First-principles data

| Formula | Space group | System | Method | Volume [Å³/atom] | experimental value |
|---|---|---|---|---|---|
| double perovskite NbYBa2O6 | - | - | r²SCAN | 15 | volume = 14.99 Å³/atom (diffraction) |
| tetragonal In3SbP2 | I-4m2, No. 119 | -0.5% biaxial strain in the (110) plane | LDA+SOC | 27 | - |
| orthorhombic LiAsF4 | Cmmm, No. 65 | at 8 GPa | BLYP | 12 | - |
| CdZnGa4O8 | F-43m | - | GFN1-xTB (tight binding) | 12 | - |
| monoclinic WTa3ZrC5 | Cm, No. 8 | +1.5% biaxial strain in the (010) plane | MACE-MPA-0 (machine-learned potential) | 12 | - |
| tetragonal AlGa2ScN4 | P4mm, No. 99 | - | MACE-MPA-0 (machine-learned potential) | 10 | - |
| hexagonal Al2NP | P-6m2, No. 187 | - | rev-vdW-DF2 | 20 | - |
| rutile CrO2 | P42/mnm | +0.5% uniaxial strain along [001] | PBEsol | 9 | unstrained CrO2 (P42/mnm): volume = 9.50 Å³/atom (diffraction) |